formula	space group	case	method	remark	result	expt.
AlMn<sub>2</sub>As<sub>3</sub>	No. 187	at 6 gigapascals	PBE	doubtful: the run may have ended in a false, metastable or unconverged electronic or spin state	density of states within about 0.2 eV of the Fermi level 0.823 states/eV per atom; spin polarisation near the Fermi level -40.31 %; largest spin moment on one atom 2.482 μB	-
Co<sub>3</sub>RhFe<sub>4</sub>	No. 123	at 9 gigapascals	optB86b-vdW	-	density of states within about 0.2 eV of the Fermi level 0.888 states/eV per atom; spin polarisation near the Fermi level -62.92 %; largest spin moment on one atom 2.730 μB	-
AlCu<sub>2</sub>Ir	No. 160	at 7.5 gigapascals	LDA	-	density of states within about 0.2 eV of the Fermi level 0.430 states/eV per atom	-
marcasite-type NiSb<sub>2</sub>	-	-1.5% biaxial strain parallel to (010)	PBE	-	density of states within about 0.2 eV of the Fermi level 0.430 states/eV per atom; energy relative to the unstrained cell 5.556 meV/atom; mean in-plane stress, positive in tension -2.786 GPa	-
B2 AlNi	-	-	PBEsol	-	density of states within about 0.2 eV of the Fermi level 0.411 states/eV per atom; mean Fermi velocity 7.403 10⁵ m/s; shear modulus (Hill average) 78.94 GPa; Young's modulus (Hill average) 205.5 GPa; elastic constant C11 223.6 GPa; elastic constant C12 147.4 GPa	shear modulus 71.5 GPa (polycrystal, 295 K), Young's modulus 183.1 GPa (ultrasonic pulse-echo), C11 212 GPa (B2, single crystal, 298 K), C12 143.2 GPa (single crystal)
Pt<sub>2</sub>Si	No. 194	at 6 gigapascals	LDA	-	density of states within about 0.2 eV of the Fermi level 0.398 states/eV per atom	-
bcc Fe	Im-3m	-1% biaxial strain in the (001) plane	r2SCAN	-	density of states within about 0.2 eV of the Fermi level 0.716 states/eV per atom; mean Fermi velocity 4.434 10⁵ m/s; spin polarisation near the Fermi level -66.84 %; largest spin moment on one atom 2.664 μB	unstrained Fe (Im-3m): ordered moment 2.18 μB (for Fe, net of 3d and 4s parts, neutron diffraction)
VWNbSi<sub>6</sub>	No. 42	-	rev-vdW-DF2	-	density of states within about 0.2 eV of the Fermi level 0.322 states/eV per atom	-
Zn<sub>2</sub>Ti	No. 227	-	rev-vdW-DF2	-	density of states within about 0.2 eV of the Fermi level 0.769 states/eV per atom; spin polarisation near the Fermi level -21.64 %; largest spin moment on one atom 0.801 μB	-
AlCo	No. 198	+1.2% biaxial strain parallel to (111)	PBEsol	-	density of states within about 0.2 eV of the Fermi level 0.806 states/eV per atom; energy relative to the unstrained cell 3.161 meV/atom; mean in-plane stress, positive in tension 3.546 GPa	-
Sn<sub>2</sub>NiPdCu<sub>4</sub>	No. 25	-	PBE	-	density of states within about 0.2 eV of the Fermi level 0.393 states/eV per atom	-
LaCu2	P6/mmm	-	r2SCAN	-	density of states within about 0.2 eV of the Fermi level 0.596 states/eV per atom; mean Fermi velocity 5.616 10⁵ m/s	-
alpha-FeBiO<sub>3</sub>	-	-4.5% biaxial strain parallel to (0001)	SCAN	not the ground state	density of states within about 0.2 eV of the Fermi level 0.306 states/eV per atom; spin polarisation near the Fermi level -29.73 %; largest spin moment on one atom 3.952 μB	unstrained FeBiO3 (rhombohedrally distorted perovskite, R3c): ordered moment 4.11 μB (single crystal, for Fe)
Mo<sub>2</sub>W<sub>2</sub>TaC<sub>5</sub>	No. 156	at 3 gigapascals	r2SCAN	-	density of states within about 0.2 eV of the Fermi level 0.260 states/eV per atom	-
Ni3Sn2Bi2	Cm	at 9 GPa	r2SCAN	-	density of states within about 0.2 eV of the Fermi level 0.372 states/eV per atom	-
Ni<sub>2</sub>CoFe	No. 47	-	r2SCAN	-	density of states within about 0.2 eV of the Fermi level 0.633 states/eV per atom; mean Fermi velocity 3.936 10⁵ m/s; spin polarisation near the Fermi level -58.15 %; largest spin moment on one atom 2.942 μB	-